Computed values

Within r2SCAN, the (101) LuNi surface (Pnma) (NM calculation) is found to have a surface energy of 1.42 J/m².
Within r²SCAN+rVV10, the (112) MgPt$_{3}$ surface (I4/mmm) is found to have a surface energy of 2.10 J/m².
Within r2SCAN, CdMgTe$_{2}$ (P$\bar{4}$m2) is found to have a shear modulus of 14 GPa and a Young's modulus of 37 GPa.
the (011) Ca$_{3}$O$_{16}$Sc$_{8}$Th surface (Pmn2$_{1}$) was studied in r2SCAN, where its surface energy equals 1.23 J/m².
Within r²SCAN+rVV10, against HSE06's band edges, the point defect H_i in KDyTe2 (R-3m) (remark: 4f levels left out) is found to have a defect's donor level, below the conduction-band bottom of 1.06 eV, a defect's acceptor level, above the valence-band top of 0.85 eV and a defect's deepest level, from the nearer band edge of 0.85 eV.
B$_{6}$Ba$_{2}$S$_{12}$Sn (R$\bar{3}$) was studied in r2SCAN, where its density equals 2.94 g/cm³, its energy above competing phases equals 5 meV/atom and its cohesive energy equals 4.73 eV/atom.
CdPSbSn (Cc) was studied in r²SCAN+rVV10, where its formation energy equals -0.09 eV per atom.
Within the study of adsorption in HSE06+D4 (starting from r²SCAN's structures), the (11$\bar{1}$) BiO$_{4}$Sc surface (P2/c) is found to have an adsorption energy of H by HSE06+D4 of -2.72 eV.
Er3Cu3AlSi2 (Cmc21) was studied in r2SCAN, where its formation energy equals -0.62 eV per atom.
the (114) Al$_{3}$Ir$_{4}$Li surface (I4/mmm) was studied in r²SCAN+rVV10, where its surface energy equals 2.76 J/m².
La$_{5}$Tl$_{2}$ (Pnma) was studied in r2SCAN, where its density equals 7.61 g/cm³, its energy above competing phases equals 10 meV/atom, its cohesive energy equals 3.77 eV/atom and its states at Fermi level equals 0.81 per eV per atom.
KTi5O4Te2 (P4/mmm) was studied in PBEsol, where its formation energy equals -2.08 eV per atom.
S$_{4}$SnTl$_{2}$Zn (I$\bar{4}$2m) was studied in G0W0 with spin-orbit coupling, where its theoretical band gap equals 1.56 eV.
Co$_{2}$FeSi$_{6}$ (P$\bar{3}$m1) was studied in r2SCAN, where its magnetic moment equals 0.00 μB per atom.
Within r2SCAN, BiN$_{18}$Si$_{17}$Ti$_{36}$ (P$\bar{6}$m2) is found to have a magnetic moment of 0.00 μB per atom.
Lu2Ti2O5Se2 (I4/mmm) was studied in r2SCAN, where its formation energy equals -3.05 eV per atom.
the (111) Ba$_{3}$HfNb$_{4}$O$_{15}$ surface (P4bm) was studied in r2SCAN, where its surface energy equals 1.03 J/m².
cubic perovskite BaMoO$_{3}$ was studied in r2SCAN, where its formation energy equals -2.64 eV per atom. As measured, BaMoO3 (Pm-3m) has a formation enthalpy of -1228 kJ/mol (cubic perovskite, powder, 298.15 K, oxygen bomb calorimetry).
famatinite-type As$_{4}$GaIn$_{3}$ was studied in HSE06+D3, where its formation energy equals -0.31 eV per atom.
Within r2SCAN, Pt$_{3}$Th (Cmcm) is found to have a volume of 19.8 Å³ per atom.
Within r2SCAN, Al$_{4}$B$_{4}$O$_{14}$PbSr (P$\bar{1}$) is found to have a density of 3.66 g/cm³, an energy above competing phases of 71 meV/atom and a cohesive energy of 6.32 eV/atom.
barium indate (Ba$_{2}$In$_{2}$O$_{5}$) (Pnma) was studied in r²SCAN+U, where its formation energy equals -2.40 eV per atom.
Cd$_{2}$Mg$_{3}$S$_{5}$ (I$\bar{4}$m2) was studied in r2SCAN, where its density equals 3.21 g/cm³, its energy above competing phases equals 20 meV/atom and its cohesive energy equals 3.51 eV/atom.
Within r²SCAN+rVV10, a neutral missing silver atom (VAg) in Ag$_{2}$Cl$_{8}$MnNa$_{4}$ (C2/m) (Ag-rich conditions) is found to have a formation energy of 1.06 eV.